FeGeH$_6$O$_6$ [P1, no. 1]
functional: rev-vdW-DF2
magnetization M: 0.14 μ_B/atom

beta-pyrochlore CsO$_6$Os$_2$
functional: BLYP
magnetization M: 0.00 μ_B/atom

CsCl-type ruthenium monoaluminide
functional: RPBE
magnetization M: 0.00 μ_B/atom

corundum-type dititanium trioxide [R$\bar{3}$c, no. 167]
functional: SCAN
magnetization M: 0.00 μ_B/atom

Li2EuGeS4 [I-42m]
functional: revPBE
remark: in its own antiferromagnetic order
magnetization M: 0.00 μ_B/atom

C15 ZrCo2 [Fd-3m]
functional: r²SCAN
magnetization M: 0.68 μ_B/atom

full-Heusler Co$_2$SiTi
functional: LDA
magnetization M: 0.36 μ_B/atom
observed: saturation moment per atom = 0.49 μB (L2_1 Heusler, 5 K, SQUID magnetometry)

alpha-PtTi
functional: HSEsol
remark: in its own antiferromagnetic order
magnetization M: 0.00 μ_B/atom

tetragonal dimanganese antimonide
functional: SCAN
magnetization M: 0.31 μ_B/atom
observed: saturation moment per atom = 0.553 μB (polycrystal, SQUID magnetometry)

PrNi$_5$ intermetallic [P6/mmm, no. 191]
functional: optB88-vdW
remark: 4f moments left out
magnetization M: 0.23 μ_B/atom

C15 TaV2 [Fd-3m]
functional: LDA
magnetization M: 0.00 μ_B/atom

cubic Laves phase Fe$_2$Gd
functional: optB86b-vdW
magnetization M: 3.47 μ_B/atom
observed: saturation moment per atom = 1.2 μB (C15 Laves (MgCu2 type))